- intermetallic Ru4CuPtAl6 (space group C2/m): r2SCAN-L ΔE_f -0.77 eV/atom
- S2 Sb2 Se1 (space group R-3m): RPA@r2SCAN ΔE_f -0.25 eV/atom
- H1 O1 Y1 (space group R-3m): MACE-MPA-0 (machine-learned potential) ΔE_f -2.41 eV/atom
- calcium mercury zinc telluride (Ca2HgZnTe4) (space group R3m): DFT-LDA ΔE_f -0.75 eV/atom
- tin germanide (SnGe) (space group Imm2): r2SCAN+SOC (remark: doubtful: it includes the strain energy of another functional's geometry) ΔE_f 0.03 eV/atom
- molybdenum tungsten silicide (Mo2WSi6) (space group C222): r2SCAN meta-GGA ΔE_f -0.38 eV/atom
- intermetallic NbNi (space group Pmma): r2SCAN meta-GGA ΔE_f -0.12 eV/atom [expt.: NbNi (phase not stated): formation enthalpy = -45.2 kJ/mol]
- A15 niobium-tin (space group Pm-3n): GGA-PBEsol ΔE_f -0.22 eV/atom [expt.: NbSn0.3333 (alloy, Pm-3n): formation enthalpy = -21.59 kJ/mol (298 K, Knudsen effusion mass spectrometry at high temperature)]
- Pb1 Se1 Sn1 Te1 (space group Pmn21): rVV10 ΔE_f -0.39 eV/atom
- cesium rubidium indium fluoride (Cs2RbInF6) (space group R-3): vdW-DF ΔE_f -3.13 eV/atom
- intermetallic HfPtAg2 (space group I4/mmm): r2SCAN meta-GGA ΔE_f -0.40 eV/atom
- magnesium cadmium tin telluride (MgCd2Sn2Te5) (space group I-4m2): r2SCAN+SOC ΔE_f -0.40 eV/atom
- Ge1 Hf1 O3 (space group P21/m): mBEEF ΔE_f -2.72 eV/atom
- Cd5S2Se2Te (space group R3m): TM (remark: doubtful: it includes the strain energy of another functional's geometry) ΔE_f -0.48 eV/atom
- alpha-magnesium chloride: PBEsol+D3(BJ) ΔE_f -2.03 eV/atom [expt.: formation enthalpy = -644.3 kJ/mol, or -2.226 eV/atom (298 K)]
- O1 Pt2 S1 (space group Fmmm): AM05 (remark: doubtful: it includes the strain energy of another functional's geometry) ΔE_f -0.27 eV/atom